Computed values

* Gd$_2$InSbO$_7$ (Imma): r²SCAN, with HSE06's ε∞ max. Gamma-point phonon frequency (incl. LO/TO splitting) 783 cm^-1, highest principal index of refraction 1.99
* Y$_3$SiO (Pnma): r²SCAN, with independent particles film k at 365 nm 1.88, thin-film refractive index (n) at λ = 365 nm 2.23
* Ag$_3$HfTe$_4$ (P-43m): r²SCAN r2SCAN BTE mean free path Λ$_{50}$ at 50% thermal conductivity accumulation at 300 K 36.2 nm, r2SCAN BTE 4ph share of heat-carrying phonon scattering at T = 300 K 24.5 %
* CsLaZnTe3 (Cmcm): r²SCAN r2SCAN-BTE phonon thermal conductivity at 300 K, maximised over all directions 1.15 W/(m K)
* RbKSn2O3 (R-3m): r²SCAN+rVV10 formation energy -1.62 eV per atom
* Rb$_2$NaCrCl$_6$ (Fm-3m): HSE06 net spin moment 0.00 μB per atom
* ordered In$_{0.75}$Al$_{0.25}$P (I-42m): r²SCAN+rVV10 with independent particles and HSE06's gap, at long wavelengths static birefringence Δn (IPA) 0.011, static refractive index in the independent-particle approximation 2.93
* SrFeP2O7 (P21/c): r²SCAN+U shear modulus of elasticity 39 GPa, E 98 GPa
* NdScO$_3$ (Pnma), gap: own, wavelength: 228, period: 118, width: 35, height: 177: r²SCAN, with independent particles thin-film refractive index (n) at λ = 228 nm 3.00, film k at 228 nm 0.32
* Y2PdSe (Cmcm): G₀W₀@r²SCAN excited-electron lifetime at 2 eV from one-shot GW 4.3 fs, G0W0 electron inelastic scattering length at 2 eV 1.5 nm, G0W0 electron inelastic scattering length at 5 eV 0.5 nm, quasihole lifetime at 2 eV from one-shot GW 5.0 fs, inelastic mean free path (IMFP) of 2 eV holes from G₀W₀ 1.2 nm
* joséite-B (Bi$_4$Te$_2$S), gap: HSE06, wavelength: 193, period: 100, width: 30, height: 150: r²SCAN, with independent particles thin-film refractive index (n) at λ = 193 nm 0.83, film k at 193 nm 1.19
* Sn$_3$WO$_6$(102) slab (C2/c): r²SCAN+rVV10 (remark: perhaps lowered by a distortion) E$_{surf}$ 0.30 J m⁻²
* Ag$_2$AsSe$_3$ (P-1): r²SCAN bulk modulus B$_0$ 23 GPa
* InSbTe$_3$ (R3m): r²SCAN+rVV10 computed direct gap E$_g$^dir 0.74 eV
* Mg$_2$VO$_3$ (P-3m1): r²SCAN computed band gap 2.02 eV
* Ag$_2$CuCoO$_4$ (P2/m): r²SCAN+U atomic volume 11.3 Å³/atom
* Li$_4$Ge$_3$SiO$_{10}$ (P1): r²SCAN atomic volume 12.4 Å³/atom
* monticellite (CaMgSiO$_4$) (Pnma), temperature: 300: r²SCAN r2SCAN-BTE phonon thermal conductivity at 300 K, maximised over all directions 7.77 W/(m K), directionally averaged lattice thermal conductivity κ$_l$ at 300 K for a monoisotopic composition (Peierls–Boltzmann equation, r2SCAN) 6.95 W/(m K), r2SCAN BTE 4ph share of heat-carrying phonon scattering at T = 300 K 5.0 %, r2SCAN BTE mean free path Λ$_{50}$ at 50% thermal conductivity accumulation at 300 K 25.8 nm, r2SCAN-BTE κ$_l$ ∥ a at 300 K 5.08 W/(m K), lattice thermal conductivity along the b axis at 300 K (BTE, r2SCAN) 7.77 W/(m K) [experiment: thermal conductivity = 3.31 W/(m K) (polycrystal, 98.3% dense, 308 K, steady state on a machined disk)]
* HgCd$_2$S$_3$ (Fdd2): r²SCAN, on the structure from r²SCANh, of the electrons alone, at long wavelengths n$_{r2SCAN}$ 2.563, optical birefringence from the r2SCAN functional 0.006
* ordered Mg$_{0.2}$Zn$_{0.8}$O (P3m1): HSE06 computed band gap 2.71 eV [experiment: Mg0.2Zn0.8O (alloy, wurtzite, P63mc): optical gap = 3.75 eV (film, 300 K, nominal composition, Mg fraction 0.1725 by EDX, Tauc plot of absorption)]
* NbMo$_4$(10-10) slab (R-3m): r²SCAN E$_{surf}$ 3.06 J m⁻²
* In3GaBi4 (P-43m), (211) surface: r²SCAN+rVV10 E$_{surf}$ 0.49 J m⁻²
* Ba$_{11}$Cd$_8$Bi$_{14}$ (C2/m), gap: HSE06, wavelength: 365, period: 100, width: 30, height: 150: Meep, on PBEsol extinction ratio of the wire-grid polariser at a wavelength of 365 nm 29.0 dB, wire-grid polarizer transmittance at 365 nm 67 %
* PbIn2Te4 (Cccm): r²SCAN+rVV10 formation energy -0.42 eV per atom
* Ti$_5$As$_3$ (Pnma): r²SCAN root mean square Fermi velocity 1.49 10⁵ m/s, plasma frequency along the a axis 1.63 eV, Drude plasma frequency for E ∥ b 1.62 eV, plasma frequency for light polarized along c 1.64 eV
* Mo$_5$Ge$_3$(211) slab (I4/mcm): r²SCAN electron work function 4.55 eV
* MgBe$_2$Se$_3$ (Cc): HSE06 largest principal value of the lattice thermal conductivity tensor at 300 K (HSE06, phonon BTE) 20.34 W/(m K), relative increase in HSE06 κ$_{ph}$ at T = 300 K with all elements monoisotopic 10.9 %
* NiGeO3 (R-3): r²SCAN+U computed direct gap E$_g$^dir 3.80 eV
* Ca$_3$Pt$_4$Zn$_7$ (C2/m): r²SCAN, for the best-conducting or the mean polarisation (remark: above a zero of ε1 at 7.03 eV that is too damped to count) lowest plasmon energy for the electric field along the most conductive direction or averaged over directions 11.95 eV
* TaGe (Pnma): r²SCAN formation energy -0.07 eV per atom
* SrMgF$_4$(010) slab (Cmc2$_1$): r²SCAN+rVV10 E$_{surf}$ 0.57 J m⁻²
* orthorhombic CuGeO$_3$: r²SCAN+U+rVV10 formation energy -1.45 eV per atom